First-principles data

intermetallic NaEuZn2 (space group P4/mmm, no. 123), at 1.5 GPa by DFT (PBE) => volume 23.5 Å³ per atom
tungsten rhenium sulfide WReS4 (space group Pm, no. 6) by PBE+D3(BJ) => volume 17.7 Å³ per atom
copper oxide CuO (space group P42/mmc, no. 131) by WC => volume 10.7 Å³ per atom [experiment: CuO (C2/c): volume = 10.13 Å³/atom (diffraction)]
GeSi2O6 (space group C222), -1.6% biaxial strain in the (001) plane by rigid-ion Morse (force field) => volume 14.7 Å³ per atom
ordered CuS0.5Te0.5 (space group Cm, no. 8) by MACE-MPA-0 (machine-learned potential) (remark: doubtful) => volume 21.3 Å³ per atom
zinc-blende CdSe by Stillinger-Weber (force field) => volume 27.7 Å³ per atom [experiment: CdSe (P63mc): volume = 28.05 Å³/atom (diffraction)]
lead tungsten selenide PbWSe4 (space group I41/a, no. 88) by PET-OMAD-S (machine-learned potential) => volume 27.9 Å³ per atom
intermetallic MnRu2NiAl4 (space group Cmmm, no. 65) by SevenNet-l3i5 (machine-learned potential) => volume 13.4 Å³ per atom
cubic Laves phase LaAl2 (space group Fd-3m, no. 227) by DFT-LDA => volume 21.3 Å³ per atom
cubic SrF2 by DFT (PBE) => volume 16.7 Å³ per atom [experiment: volume = 15.54 Å³/atom (diffraction)]
Nb3V3As2 (space group R32), +1.6% uniaxial strain along [11-20] by DFT (PBE) => volume 15.3 Å³ per atom
cobalt palladium nickel silicide CoPdNi2Si8 (space group Cm, no. 8), at 6 GPa by DFT (PBEsol) => volume 13.0 Å³ per atom
Ti2NBr (space group P-6m2, no. 187), ε_biax = +1% in the (0001) plane by PET-OMat-S (machine-learned potential) => volume 13.9 Å³ per atom
ordered Ta0.5Nb0.5 (space group Cmmm, no. 65) by DFT (PBE) => volume 18.2 Å³ per atom
intermetallic Ba2Sn3 (space group Immm, no. 71) by DFT (PBEsol) => volume 34.5 Å³ per atom
Ti3Ni3Al2 (space group Pm), +1% biaxial strain in the (001) plane by DFT (PBEsol) => volume 13.4 Å³ per atom
cesium yttrium silver fluoride Cs2YAgF6 (space group Fm-3m, no. 225), ε_biax = +4.5% in the (110) plane by DFT (PBE) => volume 21.6 Å³ per atom
magnesium tin nitride MgSnN2 (space group R3m, no. 160), [0001] axis strained uniaxially by +3% by DFT (PBE) => volume 14.8 Å³ per atom
hexagonal close-packed Cd, ε_biax = -1% in the (0001) plane by DFT (PBE) => volume 22.4 Å³ per atom [experiment: unstrained Cd (P63/mmc): volume = 21.59 Å³/atom (diffraction)]
GeSiO4 (space group Cmmm) by PW91 => volume 8.9 Å³ per atom
Al3AsSb2 (space group Imm2), +0.8% biaxial strain in the (001) plane by PET-OMat-S (machine-learned potential) => volume 28.1 Å³ per atom
In4N2PSb (space group Cm, no. 8), ε_biax = +1% in the (001) plane by PET-OMat-S (machine-learned potential) => volume 23.0 Å³ per atom
VMoN2 (space group Pmm2) by DFT (PBEsol) => volume 9.2 Å³ per atom
ordered In0.5Ga0.5P0.5Sb0.5 (space group Pmm2, no. 25), ε_biax = -1% in the (001) plane by PBE+D3(BJ) => volume 26.8 Å³ per atom
CuLaScO4 (space group I4mm) by CHGNet 0.3.0 (machine-learned potential) => volume 12.4 Å³ per atom
greenockite (CdS) by DFT (PBEsol) => volume 24.8 Å³ per atom [experiment: volume = 25.12 Å³/atom (diffraction)]
vanadium nickel silver oxide V2Ni2AgO8 (space group P21/c, no. 14) by PBE+U => volume 12.0 Å³ per atom
HfSi2N4 (space group R3m, no. 160) by DFT (PBEsol) => volume 10.1 Å³ per atom
In2NSb (space group R3m, no. 160), [11-20] axis strained uniaxially by +1.5% by r2SCAN meta-GGA => volume 24.2 Å³ per atom
lanthanum manganese ruthenium silicide La4Mn3RuSi4 (space group Pmm2, no. 25) by DFT (PBEsol) => volume 20.0 Å³ per atom
titanium tin nitride TiSnN2 (space group R-3m, no. 166), at 7.5 GPa by r2SCAN+rVV10 => volume 11.7 Å³ per atom
lanthanum yttrium aluminum oxide LaYAl2O6 (space group P-3m1, no. 164) by revTPSS => volume 12.7 Å³ per atom